First-principles data

| formula | space group | system | theory | remark | result | experiment |
|---|---|---|---|---|---|---|
| Sc5AlN6 | P2/m | -3% uniaxial strain along [001] | GGA-PBEsol | - | lattice constant a 5.446 Å; lattice constant b 3.138 Å; lattice constant c 7.409 Å; density 4.403 g/cm³; mean distance to the nearest neighbour 2.171 Å; shortest distance from N to its first shell of neighbours 2.127 Å | - |
| 2H-ScCuO2 | - | biaxially strained by -0.8% in the (0001) plane | PET-OMat-S (machine-learned potential) | - | volume 12.9 Å³ per atom | unstrained ScCuO2 (P63/mmc): volume = 12.79 Å³/atom (300 K, diffraction) |
| rhombohedral Cd2 Mg5 O7 | R-3m | - | MACE-MPA-0 (machine-learned potential) | - | shear modulus (Hill average) 79.26 GPa; Young's modulus (Hill average) 200.6 GPa; elastic constant C11 255.4 GPa; elastic constant C12 85.79 GPa; elastic constant C13 80.34 GPa; elastic constant C33 280.3 GPa | - |
| trigonal C1 Se1 Sn2 Te5 | P3m1 | pressure: 2 GPa | rev-vdW-DF2 | - | volume 26.5 Å³ per atom | - |
| triclinic Al1 Ga1 In2 P4 | P1 | P1 chemical order, 58% hetero-pairs | HSE06 | doubtful: it includes the strain energy of another functional's geometry | energy relative to the Cm order with 46% unlike pairs -10.91 meV/atom | - |
| rhombohedral Cd6 Se5 Te1 | R3 | [0001] axis strained uniaxially by -2% | LDA | - | mean transverse strain 0.654 % | - |
| hexagonal Au1 O2 Pb1 | P6_3/mmc | [0001] axis strained uniaxially by +0.8% | GGA-PBE | - | volume 19.0 Å³ per atom | - |
| monoclinic Lu2 Nb1 O8 Ta1 | P2 | - | MACE-MPA-0 (machine-learned potential) | - | volume 12.1 Å³ per atom | - |
| tetragonal Al4 Co15 | P4/mmm | biaxially strained by -1% in the (001) plane | GGA-PBEsol | - | calculated band gap 0.00 eV | - |
| cubic Hf1 O4 Si1 | F-43m | - | GGA-PBEsol | - | density 3.205 g/cm³; mean distance to the nearest neighbour 1.685 Å; lattice constant a 8.246 Å; mean distance from the Hf site to its 4 nearest neighbours 1.936 Å | Hf1 O4 Si1 (hafnon (zircon type), I41/amd): density = 6.97 g/cm³ |
| CrMoO6 | P4/mmm | at 5 GPa | PBE+U | - | calculated band gap 0.00 eV | - |
| MgAl2O4 spinel | Fd-3m | - | SevenNet-0 (machine-learned potential) | - | shear modulus (Hill average) 87.67 GPa; Young's modulus (Hill average) 225.6 GPa; energy relative to the Imma structure -45.76 meV/atom | shear modulus = 107.8 GPa (293 K, resonant sphere technique), Young's modulus = 273 GPa (ceramic) |